How well do first-principles methods describe rock-salt HoTe?

### Volume
| source | value | notes |
|---|---|---|
| measured | 28.23 Å³/atom | diffraction |
| measured | 27.98 Å³/atom | diffraction |
| measured | 27.67 Å³/atom | diffraction |
| r²SCAN+rVV10 | 28.07 Å³/atom | calculated |
| r²SCAN | 28.48 Å³/atom | calculated |